First-principles data

PBE run on GeBiSbTe4, nanosheet finished: electron affinity = 4.23 eV
PBEsol run on (1 0 0) ordered ZnS0.6Se0.4 surface [C2], 17.3-Å-thick slab finished: electron affinity = 4.41 eV
r2SCAN run on BiP2V3C6, nanosheet (remark: doubtful) finished: electron affinity = 5.81 eV
PBE+D3(BJ) run on WSSe [R3m], nanosheet, number of layers: 1 (remark: doubtful) finished: electron affinity = 3.94 eV
r²SCAN+D3(BJ)-ATM run on 3R-WS2 [R3m], nanosheet, 3 ML (remark: doubtful) finished: electron affinity = 4.08 eV
PBEsol run on ordered InAlSe1.5Te1.5, nanosheet (remark: doubtful) finished: electron affinity = 5.17 eV
PW91 run on (1 0 0) Ga3As2Sb surface [C2], 6.2-Å-thick slab finished: electron affinity = 4.60 eV
RPBE run on cubic BAs [F-43m], (110) surface, 11.9 Å film finished: electron affinity = 4.77 eV
LDA run on (1 0 0) ordered In0.75Ga0.25Te surface [I-42m], 4.1-Å-thick slab finished: electron affinity = 4.68 eV
PBE run on (1 0 0) Na2TeO3 surface [Pma2], 21.2-Å-thick slab finished: electron affinity = 1.59 eV
HSE03 run on (11-20) AlGaNP surface [P3m1], 3.5-Å-thick slab finished: electron affinity = 2.85 eV
PW91 run on tetragonal BaO2 [I4/mmm], (001) surface, 13.8 Å film finished: electron affinity = 1.70 eV
PBE run on (11-20) AlBaSiH surface [P3m1], 4.3-Å-thick slab finished: electron affinity = 3.15 eV
PBEsol run on (11-20) LuF3 surface [P-3m1], 5.8-Å-thick slab finished: electron affinity = 1.80 eV
vdW-DF2 run on (11-20) ordered Cs0.5K0.5Br surface [P-3m1], 9.4-Å-thick slab finished: electron affinity = 1.70 eV
PBE run on (0 0 1) GaBiO3 surface [C2/m], 6.9-Å-thick slab finished: electron affinity = 3.08 eV
r²SCAN+SOC run on LaSH [P4/nmm], (100) surface, 4.1 Å film finished: electron affinity = 2.71 eV
LDA run on GeS [R3m], sheet, 1 layer (remark: doubtful) finished: electron affinity = 4.26 eV [experiment: GeS (Pnma): electron affinity 4.11 eV (photoemission ionisation energy minus band gap)]
PBEsol run on (1 0 0) ordered Ga0.5Al0.5N surface [Pmn21], 7.9-Å-thick slab finished: electron affinity = 3.57 eV
PBE run on (10-10) AlSc2N3 surface [P-3m1], 10.8-Å-thick slab finished: electron affinity = 2.99 eV
HSE06+D3(BJ) run on (1 1 0) AlSb surface [F-43m], 6.5-Å-thick slab finished: electron affinity = 4.95 eV [experiment: electron affinity 3.6 eV ((110) face, photoelectric threshold minus the band gap)]
HSE06 run on ScNbSi2 [Pmn21], (100) surface, 3.7 Å film (remark: doubtful: the step to a band edge, which was taken from another method's bands, may not hold here) finished: electron affinity = 3.94 eV
PBE run on ScN, (001) film, about 14 Å thick, with In for the outermost Sc finished: electron affinity = 3.75 eV
LDA run on (1 0 0) ZnMg2O3 surface [P21/m], 5.1-Å-thick slab finished: electron affinity = 5.73 eV